We ran LDA on Sb<sub>2</sub>Se<sub>2</sub>Te in No. 166 ((0001) plane strained biaxially by +2%) and found that its softest optical mode frequency at q = 0 (negative if unstable) is 59.33 cm⁻¹.
We ran PBEsol on zincblende BeSe (-1.2% [111] uniaxial strain) and found that its softest optical mode frequency at q = 0 (negative if unstable) is 513.5 cm⁻¹, its average high-frequency dielectric constant is 6.135, its directionally averaged long-wavelength refractive index is 2.477 and its n<sub>e</sub> − n<sub>o</sub> is -0.010. Experiment gives unstrained BeSe (F-43m) an electronic permittivity of 6.1.
We ran MACE-MPA-0 (machine-learned potential) on AlSc<sub>3</sub>InN<sub>5</sub> in No. 160 and found that its softest optical mode frequency at q = 0 (negative if unstable) is 92.13 cm⁻¹.
When CSi<sub>3</sub>O<sub>8</sub> in No. 156 is calculated with MACE-MPA-0 (machine-learned potential), the softest optical mode frequency at q = 0 (negative if unstable) is -200.7 cm⁻¹.
We ran PET-OMAD-S (machine-learned potential) on MoW<sub>2</sub>S<sub>9</sub> in No. 65 and found that its softest optical mode frequency at q = 0 (negative if unstable) is -126.4 cm⁻¹.
We ran PET-OMat-S (machine-learned potential) on ScAg<sub>2</sub>Mg in No. 225 and found that its softest optical mode frequency at q = 0 (negative if unstable) is 80.20 cm⁻¹.
We ran PBEsol on MoWO6 in P4/mmm and found that its softest optical mode frequency at q = 0 (negative if unstable) is -395.5 cm⁻¹.
When Ni<sub>3</sub>RuGeSi<sub>3</sub> in No. 6 is calculated with PET-OMat-S (machine-learned potential), the softest optical mode frequency at q = 0 (negative if unstable) is 126.7 cm⁻¹.
We ran PBE on ordered Sn<sub>0.125</sub>Si<sub>0.875</sub> in No. 6 and found that its softest optical mode frequency at q = 0 (negative if unstable) is 40.77 cm⁻¹.
When antifluorite Na<sub>2</sub>Se (+2% biaxial strain parallel to (110), zero out-of-plane strain) is calculated with PBEsol, the softest optical mode frequency at q = 0 (negative if unstable) is 143.8 cm⁻¹, the average high-frequency dielectric constant is 3.982 and the directionally averaged long-wavelength refractive index is 1.995.
We ran MACE-MPA-0 (machine-learned potential) on ReWO<sub>6</sub> in No. 123 and found that its softest optical mode frequency at q = 0 (negative if unstable) is -42.36 cm⁻¹.
We ran SevenNet-0 (machine-learned potential) on GaScO<sub>3</sub> in No. 12 and found that its softest optical mode frequency at q = 0 (negative if unstable) is 88.55 cm⁻¹.
When ordered Ge<sub>0.25</sub>Si<sub>0.75</sub> in No. 115 (+3% biaxial strain parallel to (100), zero out-of-plane strain) is calculated with Tersoff (force field), the softest optical mode frequency at q = 0 (negative if unstable) is 208.3 cm⁻¹.
We ran PBE on Sn<sub>2</sub>NiCo<sub>2</sub>S<sub>2</sub> in No. 12 and found that its softest optical mode frequency at q = 0 (negative if unstable) is 84.21 cm⁻¹.
We ran PET-OMat-S (machine-learned potential) on ZnHgSTe in No. 160 and found that its softest optical mode frequency at q = 0 (negative if unstable) is 29.05 cm⁻¹.
When In<sub>2</sub>Cu in No. 225 is calculated with PET-OMat-S (machine-learned potential), the softest optical mode frequency at q = 0 (negative if unstable) is 111.7 cm⁻¹.
We ran PET-OMat-S (machine-learned potential) on AlRu in No. 187 (in the unit cell of CoAl) and found that its softest optical mode frequency at q = 0 (negative if unstable) is 262.4 cm⁻¹.
We ran PBE on TaNbLi<sub>2</sub>O<sub>6</sub> in No. 148 and found that its softest optical mode frequency at q = 0 (negative if unstable) is -113.4 cm⁻¹.
When ordered Si<sub>0.5</sub>Ge<sub>0.5</sub> in No. 166 is calculated with LDA, the softest optical mode frequency at q = 0 (negative if unstable) is 81.74 cm⁻¹.
We ran PET-OMat-S (machine-learned potential) on dhcp Pd in P63/mmc and found that its softest optical mode frequency at q = 0 (negative if unstable) is 52.05 cm⁻¹.
We ran r²SCAN on marcasite-type RuSb2 in Pnnm and found that its softest optical mode frequency at q = 0 (negative if unstable) is 93.45 cm⁻¹.
When corundum-type Rh<sub>2</sub>O<sub>3</sub> ((0001) plane strained biaxially by +3%) is calculated with r2SCAN+D3(BJ), the softest optical mode frequency at q = 0 (negative if unstable) is 199.9 cm⁻¹.
When BiTiSr<sub>2</sub>O<sub>6</sub> in No. 123 is calculated with LDA, the softest optical mode frequency at q = 0 (negative if unstable) is -309.3 cm⁻¹.
When TaZrSi in No. 46 is calculated with MACE-MPA-0 (machine-learned potential), the softest optical mode frequency at q = 0 (negative if unstable) is 69.41 cm⁻¹.